DFT results

At the revPBE level, a zinc-blende ZnSe(110) slab (9.8 Å film) shows an electron affinity of 3.42 eV. As measured, it has an electron affinity of 4.12 eV ((110) face, photoemission ionisation energy minus band gap).
At the GGA-PBEsol level, a GaNbO$_4$(001) slab [C2/m, no. 12] (12.6 Å film) shows an electron affinity of 3.56 eV.